DFT results

[r2SCAN+D3(BJ)] ZrSe2 [P63mc]: bulk modulus = 34 GPa
[r2SCAN] Ag₃AuO₆ [P1]: bulk modulus = 95 GPa
[SevenNet-0 (machine-learned potential)] ScGaB₂O₆ [R3̄]: bulk modulus = 162 GPa
[LDA] MnRhNiAl [Pmmm]: bulk modulus = 208 GPa
[EAM (force field)] FePtNi₁₄ [Amm2]: bulk modulus = 174 GPa
[HSE06] Sr2AuSn [Amm2], on the lattice of Sr2AuAl: bulk modulus = 39 GPa
[HSE06] Zr3NbMg2C2 [P3m1]: bulk modulus = 103 GPa
[PBEsol] WAs [Pnma]: bulk modulus = 205 GPa
[r2SCAN] TiMo₄Ge₃ [I4/mmm], same cell size and shape as TiRu₄Ge₃: bulk modulus = 300 GPa
[r2SCAN] MnSi₂ [P4/mmm]: bulk modulus = 185 GPa
[MACE-MPA-0 (machine-learned potential)] Mn₃CdO₄ [Pmmm] (remark: not the ground state): bulk modulus = 162 GPa
[HSE06] CaSbO₃ [C2/m]: bulk modulus = 148 GPa
[r2SCAN] TaWCo₃Al₃ [Pmm2] (remark: doubtful): bulk modulus = 183 GPa
[PBEsol] SnSi4 [I41/amd], on the lattice of GeSi4: bulk modulus = 117 GPa
[PBEsol] Ta₃MoC₄ [R3̄m]: bulk modulus = 347 GPa
[HSE06] kagome FeGe: bulk modulus = 89 GPa; vs experimental value: bulk modulus = 135 GPa (hexagonal kagome parent cell, single crystal, high-pressure single-crystal XRD)
[PET-OMat-S (machine-learned potential)] Fe₆ZnGe [P4/mmm]: bulk modulus = 138 GPa
[MACE-MPA-0 (machine-learned potential)] Tl₂LiCrH₆ [P3̄m1]: bulk modulus = 6 GPa
[PBEsol] Ga4C2SSe [I-4]: bulk modulus = 111 GPa
[N12] Cd₆SSe₂Te₃ [Pmm2]: bulk modulus = 44 GPa
[PET-OMat-S (machine-learned potential)] MoCoGe [Pnma]: bulk modulus = 212 GPa
[PBEsol] Zr6AgSn [Pm-3]: bulk modulus = 112 GPa
[SevenNet-0 (machine-learned potential)] Fe₆Cu₃PdNi₂ [P4/mmm]: bulk modulus = 183 GPa
[PET-OMat-S (machine-learned potential)] YRhH₆ [R3̄m]: bulk modulus = 67 GPa
[SevenNet-0 (machine-learned potential)] Ni₉ZnSn₂ [P4/mmm]: bulk modulus = 183 GPa
[PBEsol] BaZnGa₂ [Cmcm]: bulk modulus = 45 GPa
[SevenNet-l3i5+D3(BJ) (machine-learned potential)] In₃GaSe₃S [R3m]: bulk modulus = 31 GPa
[HSE06+D3(BJ)] TeSe₂ [C2]: bulk modulus = 29 GPa
[EAM (force field)] Al₂Co₅Ni [I4/mmm]: bulk modulus = 129 GPa
[rVV10] ReVS₂Se₂ [P6̄m2]: bulk modulus = 50 GPa
[r2SCAN] HfTiO4 [Cmmm]: bulk modulus = 236 GPa; vs experimental value: HfTiO4 (columbite-type (alpha-PbO2), disordered cations, Pbcn): bulk modulus = 147 GPa (ceramic, 300 K, high-pressure x-ray diffraction)
[PET-OMAD-S (machine-learned potential)] Zn₅HgS₆ [P1]: bulk modulus = 79 GPa